Computed values

When SrRuO3 (Cmcm) (at 5 GPa) is calculated with DFT (PBEsol), the lattice parameter a is 3.184 angstrom, the lattice constant b is 9.846 angstrom, the lattice parameter c is 7.347 angstrom, the mass density is 6.825 g/cm3, the mean nearest-neighbor separation is 2.072 angstrom and the closest interatomic contact involving ruthenium is 1.919 angstrom. Experimentally, SrRuO3 (orthorhombic, Pnma) at ambient pressure has a density of 6.484 g/cm³.
When ordered Sc$_{0.875}$In$_{0.125}$N (P2/m, No. 10) (-2.4% uniaxial strain along [001]) is calculated with DFT (PBE), the lattice parameter a is 5.591 angstrom, the lattice constant b is 3.229 angstrom, the lattice parameter c is 10.38 angstrom, the mass density is 4.865 g/cm3, the mean nearest-neighbor separation is 2.238 angstrom and the smallest first-neighbour distance of nitrogen is 2.212 angstrom.
When ReWS$_{2}$Se$_{2}$ (P$\bar{6}$m2, No. 187) is calculated with PBE+D3(BJ), the lattice parameter a is 3.153 angstrom, the lattice parameter c is 12.62 angstrom, the mass density is 9.052 g/cm3, the mean nearest-neighbor separation is 2.472 angstrom, the smallest first-neighbour distance of tungsten is 2.410 angstrom and the longest W–neighbour distance in the first coordination sphere is 2.410 angstrom.
We ran DFT (PBEsol) on Zn2SSe (P3m1) and found that its lattice parameter a is 3.875 angstrom, its lattice parameter c is 6.370 angstrom, its mass density is 4.847 g/cm3, its mean nearest-neighbor separation is 2.348 angstrom and its closest interatomic contact involving zinc is 2.317 angstrom.
When K$_{2}$CdSe$_{2}$O$_{6}$ (R$\bar{3}$m, No. 166) (+0.5% biaxial strain in the (0001) plane) is calculated with DFT (PBE), the lattice parameter a is 5.826 angstrom, the lattice parameter c is 19.33 angstrom, the mass density is 3.896 g/cm3, the mean nearest-neighbor separation is 1.996 angstrom, the smallest first-neighbour distance of oxygen is 1.730 angstrom and the longest O–neighbour distance in the first coordination sphere is 1.730 angstrom. When unstrained K2CdSe2O6 (R-3m) is measured, a = 5.697, c = 18.949 Å (298 K, diffraction).
When HfTiN (Cmmm, No. 65) (-0.5% uniaxial strain along [100]) is calculated with r2SCAN meta-GGA, the lattice parameter a is 6.986 angstrom, the lattice constant b is 7.507 angstrom, the lattice parameter c is 3.144 angstrom, the mass density is 9.681 g/cm3, the mean nearest-neighbor separation is 2.129 angstrom and the smallest first-neighbour distance of nitrogen is 2.098 angstrom.
We ran r2SCAN meta-GGA on Hf$_{3}$Nb$_{5}$C$_{2}$N$_{6}$ (Amm2, No. 38) and found that its lattice parameter a is 4.425 angstrom, its lattice constant b is 6.417 angstrom, its lattice parameter c is 12.67 angstrom, its mass density is 10.23 g/cm3, its mean nearest-neighbor separation is 2.199 angstrom and its smallest first-neighbour distance of nitrogen is 2.189 angstrom.
When InFeO$_{3}$ (P6$_{3}$/mmc, No. 194) is calculated with DFT-LDA, the lattice parameter a is 3.259 angstrom, the lattice parameter c is 11.77 angstrom, the mass density is 6.708 g/cm3, the mean nearest-neighbor separation is 1.940 angstrom, the smallest first-neighbour distance of oxygen is 1.882 angstrom and the longest O–neighbour distance in the first coordination sphere is 1.890 angstrom. In experiments on it, a = 3.327, c = 12.175 Å (296 K, diffraction).
We ran PBE+D3(BJ) on WMoP₂Cl₂ (P6̄m2, no. 187) and found that its lattice parameter a is 3.008 angstrom, its lattice parameter c is 12.81 angstrom, its mass density is 6.824 g/cm3 and its mean nearest-neighbor separation is 2.495 angstrom.
When ordered MgSe$_{0.5}$Te$_{0.5}$ (R3m, No. 160) is calculated with r2SCAN meta-GGA, the lattice parameter a is 4.379 angstrom, the lattice parameter c is 21.52 angstrom, the mass density is 3.556 g/cm3 and the mean nearest-neighbor separation is 2.631 angstrom.
We ran PBE+U on Eu$_{2}$Rh$_{9}$B$_{6}$ (P6/mmm, No. 191) and found that its lattice parameter a is 5.684 angstrom and its lattice parameter c is 8.508 angstrom.
We ran DFT (PBE) on Co3Ni11As4P3 (P-6) and found that its lattice parameter a is 9.407 angstrom and its lattice parameter c is 3.297 angstrom.
When Ba$_{2}$CaWO$_{6}$ (I4/m, No. 87) is calculated with DFT (PBE), the lattice parameter a is 5.970 angstrom, the lattice parameter c is 8.528 angstrom, the mass density is 6.496 g/cm3 and the mean nearest-neighbor separation is 2.154 angstrom. Experimentally, it has a = 5.936, c = 8.393 Å (powder X-ray diffraction).
When Ta$_{4}$C$_{5}$ (I4/m, No. 87) is calculated with DFT (PBE), the lattice parameter a is 7.050 angstrom, the lattice parameter c is 4.394 angstrom, the mass density is 11.92 g/cm3, the mean nearest-neighbor separation is 2.164 angstrom, the smallest first-neighbour distance of carbon is 2.160 angstrom and the longest C–neighbour distance in the first coordination sphere is 2.282 angstrom.
We ran PBE+D3(BJ) on GaS (R3m, No. 160) (+3.6% uniaxial strain along [0001]) and found that its lattice parameter a is 3.581 angstrom, its lattice parameter c is 23.85 angstrom, its mass density is 3.828 g/cm3, its mean nearest-neighbor separation is 2.342 angstrom, its smallest first-neighbour distance of sulfur is 2.342 angstrom and its longest S–neighbour distance in the first coordination sphere is 2.342 angstrom. In experiments on unstrained GaS (3-layer polytype, R3m), a = 3.601, c = 23.38 Å (powder, X-ray diffraction). In experiments on unstrained GaS (hexagonal (lamellar), P63/mmc), the density is 3.86 g/cm³.
When NbMo3N4 (P-6m2) is calculated with r2SCAN meta-GGA, the lattice parameter a is 2.875 angstrom, the lattice parameter c is 11.43 angstrom, the mass density is 8.861 g/cm3, the mean nearest-neighbor separation is 2.172 angstrom, the smallest first-neighbour distance of nitrogen is 2.140 angstrom and the longest N–neighbour distance in the first coordination sphere is 2.238 angstrom.
When NbSn$_{3}$O$_{8}$ (R$\bar{3}$m, No. 166) (at 2.5 GPa) is calculated with DFT (PBEsol), the lattice parameter a is 3.534 angstrom, the lattice parameter c is 35.90 angstrom, the mass density is 7.404 g/cm3, the mean nearest-neighbor separation is 2.146 angstrom and the average nearest-neighbor distance at the 8-coordinate Sn site is 2.214 angstrom.
We ran PBE+D3(BJ) on ordered Hf$_{0.2}$Ti$_{0.8}$Se$_{2}$ (P$\bar{3}$m1, No. 164) (-1.5% uniaxial strain along [1-100]) and found that its lattice parameter a is 3.497 angstrom, its lattice parameter c is 29.49 angstrom, its mass density is 6.111 g/cm3, its mean nearest-neighbor separation is 2.556 angstrom, its smallest first-neighbour distance of selenium is 2.538 angstrom and its longest Se–neighbour distance in the first coordination sphere is 2.633 angstrom.
We ran DFT (PBEsol) on Nb3V3S8 (Pm) (+1.2% biaxial strain in the (100) plane) and found that its lattice parameter a is 9.218 angstrom, its lattice constant b is 3.314 angstrom, its lattice parameter c is 9.390 angstrom, its mass density is 4.617 g/cm3, its mean nearest-neighbor separation is 2.385 angstrom and its smallest first-neighbour distance of sulfur is 2.348 angstrom.
When an ultrathin sheet of ordered Cd$_{0.5}$Zn$_{0.5}$Cl$_{2}$ is calculated with DFT (PBE), the lattice parameter a is 3.734 angstrom, the lattice constant b is 6.510 angstrom, the mean nearest-neighbor separation is 2.525 angstrom, the z$_{max}$ − z$_{min}$ of the atomic positions is 2.848 angstrom, the smallest first-neighbour distance of chlorine is 2.484 angstrom and the longest Cl–neighbour distance in the first coordination sphere is 2.651 angstrom.
We ran DFT (PBEsol) on PbSiCSn (Cm, No. 8) (at 0.5 GPa) (remark: doubtful: the cells may differ in a second way, such as a distortion that only some of them made, so their differences needn't come from the stated change) and found that its lattice parameter a is 26.76 angstrom, its lattice parameter c is 5.736 angstrom, its mass density is 7.523 g/cm3 and its relative volume change is -2.397 %.
When ErTiFe$_{11}$C (Imm2, No. 44) is calculated with DFT (PBE), the lattice parameter a is 4.798 angstrom, the lattice constant b is 8.530 angstrom and the lattice parameter c is 8.473 angstrom.
We ran DFT (PBE) on CaCr$_{2}$Ge$_{2}$ (Fddd, No. 70) and found that its lattice parameter a is 6.057 angstrom, its lattice constant b is 10.40 angstrom and its lattice parameter c is 12.55 angstrom.
When B2 MgAg (Pm$\bar{3}$m, No. 221) is calculated with DFT (PBE), the lattice parameter a is 3.334 angstrom, the mass density is 5.924 g/cm3 and the mean nearest-neighbor separation is 2.887 angstrom. When it is measured, a = 3.287 Å (CsCl type (B2)) and the density is 6.013 g/cm³ (beta', single crystal, 350 K).